First-principles data

Task: estimate the GGA-PBEsol result for Ni replacing Cr in monoclinic LiCrS$_2$ (C2/m, No. 12) (1-in-8 replacement).
Answer: cell parameter a 5.838 Å, length of lattice vector b 3.442 Å, c-axis lattice parameter 5.913 Å, average nearest-neighbor distance at the 6-coordinate dopant site 2.326 Å and lattice volume change on a per-atom basis -0.443 %

Task: estimate the GGA-PBE result for a sheet of SnO.
Answer: cell parameter a 3.850 Å and distance between the outermost atomic planes 2.359 Å

Q: What does GGA-PBEsol give for monoclinic Y$_2$Sc$_3$N$_5$ (C2/m, No. 12)?
A: The cell parameter a is 10.32 Å, the length of lattice vector b is 4.652 Å and the c-axis lattice parameter is 7.310 Å.

Q: What does PBE+D3(BJ) give for NbW2MoSe8 (Pmm2)?
A: The cell parameter a is 3.317 Å, the length of lattice vector b is 12.64 Å and the c-axis lattice parameter is 5.747 Å.

Q: What does rev-vdW-DF2 give for Mo4SSe4Te3 (Pm)?
A: The cell parameter a is 5.826 Å, the length of lattice vector b is 3.371 Å, the c-axis lattice parameter is 13.45 Å, the calculated density is 7.007 g/cc, the mean nearest-neighbour (NN) spacing is 2.557 Å and the interaxial angle β in the conventional cell is 90.06 °.

Task: estimate the GGA-PBEsol result for trigonal InGaPSb (P3m1, No. 156).
Answer: cell parameter a 4.199 Å and c-axis lattice parameter 7.066 Å

Task: estimate the GGA-PBE result for Ru replacing Co in B2 CoSi (1-in-16 replacement).
Answer: cell parameter a 2.798 Å, average nearest-neighbor distance at the 8-coordinate dopant site 2.479 Å and lattice volume change on a per-atom basis 1.355 %

Measurements on YCo2B2 (I4/mmm) find a = 3.561 Å (298 K).
Task: estimate the GGA-PBE result for tetragonal YCo$_2$B$_2$ (I4/mmm, No. 139).
Answer: cell parameter a 3.546 Å, c-axis lattice parameter 9.422 Å, calculated density 6.402 g/cc, mean nearest-neighbour (NN) spacing 2.176 Å and shortest interatomic contact 1.998 Å

Q: What does GGA-PBEsol give for Cl replacing S in tetragonal FeIn$_2$S$_4$ (I4$_1$/amd, No. 141) (1-in-16 replacement)?
A: The cell parameter a is 7.442 Å, the c-axis lattice parameter is 10.52 Å, the mean nearest-neighbor distance d$_{NN}$ of the dopant site is 2.329 Å and the lattice volume change on a per-atom basis is 0.691 %.

Q: What does GGA-PBEsol give for monoclinic In$_2$Ga$_2$NAs$_3$ (Pm, No. 6)?
A: The cell parameter a is 6.529 Å, the length of lattice vector b is 3.867 Å, the c-axis lattice parameter is 6.895 Å and the interaxial angle β in the conventional cell is 91.09 °.

Q: What does GGA-PBEsol give for monoclinic Ni$_2$PdSb$_4$ (C2/m, No. 12)?
A: The cell parameter a is 12.53 Å, the length of lattice vector b is 4.072 Å, the c-axis lattice parameter is 5.502 Å, the calculated density is 8.731 g/cc, the mean nearest-neighbour (NN) spacing is 2.625 Å and the interaxial angle β in the conventional cell is 105.5 °.

Task: estimate the GGA-PBEsol result for In replacing Cd (site 2 of 3) in trigonal CdZnTe$_2$ (P3m1, No. 156) (with 16.7% indium).
Answer: cell parameter a 4.419 Å, c-axis lattice parameter 22.30 Å, average nearest-neighbor distance at the 4-coordinate dopant site 2.932 Å and lattice volume change on a per-atom basis 1.428 %

Task: estimate the PBE+D3(BJ) result for trigonal Ti$_2$Pt$_3$Se$_{10}$ (P$\bar{3}$m1, No. 164).
Answer: cell parameter a 3.676 Å and c-axis lattice parameter 26.36 Å

Q: What does GGA-PBEsol give for hexagonal Ge$_3$Si$_3$N$_8$ (P$\bar{6}$, No. 174)?
A: The cell parameter a is 7.832 Å and the c-axis lattice parameter is 2.993 Å.

Q: What does GGA-PBEsol give for a freestanding sheet of W$_2$MoS$_3$Se$_3$?
A: The cell parameter a is 3.209 Å, the length of lattice vector b is 16.64 Å and the distance between the outermost atomic planes is 3.422 Å.

When NiWO4 (P2/c) is measured, a = 4.6, b = 5.666, c = 4.912 Å (powder X-ray diffraction, on the paper's own axes).
Task: estimate the GGA-PBE result for wolframite NiWO$_4$.
Answer: cell parameter a 4.615 Å, length of lattice vector b 5.713 Å and c-axis lattice parameter 4.964 Å

Q: What does GGA-PBE give for Mn replacing W in tetragonal WMoGe$_2$Si$_2$ (P4mm, No. 99) (1-in-4 replacement)?
A: The cell parameter a is 3.268 Å, the c-axis lattice parameter is 8.059 Å, the average nearest-neighbor distance at the 10-coordinate dopant site is 2.647 Å and the lattice volume change on a per-atom basis is -1.167 %.

Q: What does GGA-PBEsol give for F replacing O (site 3 of 5) in monoclinic SiO$_2$ (C2, No. 5) (1-in-16 replacement)?
A: The cell parameter a is 7.679 Å, the length of lattice vector b is 11.91 Å, the c-axis lattice parameter is 5.143 Å, the average nearest-neighbor distance at the 2-coordinate dopant site is 2.085 Å and the lattice volume change on a per-atom basis is 0.313 %.

Task: estimate the GGA-PBEsol result for Ga2BAl3N6 (P31m).
Answer: cell parameter a 5.279 Å and c-axis lattice parameter 4.901 Å

Task: estimate the r2SCAN+D3(BJ) result for Sn replacing Ti in alpha-TiCl$_3$ (with 12.5% tin).
Answer: cell parameter a 6.177 Å, c-axis lattice parameter 17.36 Å, average nearest-neighbor distance at the 6-coordinate dopant site 2.719 Å and lattice volume change on a per-atom basis 6.583 %

Task: estimate the r2SCAN meta-GGA result for In replacing Cd in rhombohedral CdAl$_2$SO$_3$ (R$\bar{3}$m, No. 166) (1-in-4 replacement).
Answer: cell parameter a 6.295 Å, c-axis lattice parameter 15.22 Å, average nearest-neighbor distance at the 4-coordinate dopant site 2.232 Å and lattice volume change on a per-atom basis 0.702 %

Q: What does r2SCAN meta-GGA give for orthorhombic In$_2$AlAsSb$_2$ (Imm2, No. 44)?
A: The cell parameter a is 4.415 Å, the length of lattice vector b is 13.34 Å, the c-axis lattice parameter is 6.255 Å, the calculated density is 5.184 g/cc, the mean nearest-neighbour (NN) spacing is 2.623 Å and the shortest interatomic contact is 2.547 Å.

Q: What does GGA-PBE give for Al substituting for Sn in SnSi3 (C2/m) (1 in 8)?
A: The cell parameter a is 15.23 Å, the length of lattice vector b is 3.928 Å, the c-axis lattice parameter is 7.058 Å, the average nearest-neighbor distance at the 4-coordinate dopant site is 2.517 Å and the lattice volume change on a per-atom basis is -1.450 %.

Q: What does GGA-PBE give for monoclinic MgZnW$_2$O$_8$ (P2, No. 3)?
A: The cell parameter a is 4.738 Å, the length of lattice vector b is 5.781 Å and the c-axis lattice parameter is 4.982 Å.

Task: estimate the GGA-PBEsol result for La2PtAu (Amm2).
Answer: cell parameter a 4.603 Å, length of lattice vector b 3.947 Å, c-axis lattice parameter 11.19 Å, calculated density 10.94 g/cc, mean nearest-neighbour (NN) spacing 3.046 Å and shortest interatomic contact 3.036 Å

Q: What does GGA-PBEsol give for Ce replacing Al (site 3 of 3) in rhombohedral GaAl$_3$O$_6$ (R3, No. 146) (1-in-12 replacement)?
A: The cell parameter a is 4.937 Å, the c-axis lattice parameter is 13.11 Å, the average nearest-neighbor distance at the 6-coordinate dopant site is 2.317 Å and the lattice volume change on a per-atom basis is 4.288 %.

Task: estimate the GGA-PBEsol result for NbSi3C4 (P3m1).
Answer: cell parameter a 3.130 Å and c-axis lattice parameter 10.61 Å

Task: estimate the GGA-PBE result for tetragonal GaPO$_4$ (I$\bar{4}$, No. 82).
Answer: cell parameter a 5.000 Å and c-axis lattice parameter 7.493 Å

When CuBr (F-43m) is measured, a = 5.69 Å (zinc blende, 300 K, X-ray diffraction) and the density is 5.137 g/cm³ (γ, 289 K, pycnometry).
Task: estimate the GGA-PBEsol result for zinc-blende CuBr.
Answer: cell parameter a 5.611 Å, calculated density 5.392 g/cc, mean nearest-neighbour (NN) spacing 2.430 Å and shortest interatomic contact 2.430 Å

Task: estimate the PBE+D3(BJ) result for Sb replacing Se (site 2 of 3) in trigonal Ge$_5$S$_7$Se$_3$ (P3m1, No. 156) (1-in-12 replacement).
Answer: cell parameter a 3.473 Å, c-axis lattice parameter 29.35 Å, average nearest-neighbor distance at the 3-coordinate dopant site 2.690 Å and lattice volume change on a per-atom basis 1.039 %

Task: estimate the GGA-PBEsol result for rhombohedral LaLuCO (R3m, No. 160).
Answer: cell parameter a 3.552 Å and c-axis lattice parameter 17.60 Å

Q: What does GGA-PBE give for B replacing Si in cubic Si$_4$Ge$_3$C (P$\bar{4}$3m, No. 215) (1-in-16 replacement)?
A: The cell parameter a is 5.252 Å, the mean nearest-neighbor distance d$_{NN}$ of the dopant site is 1.744 Å and the lattice volume change on a per-atom basis is -2.597 %.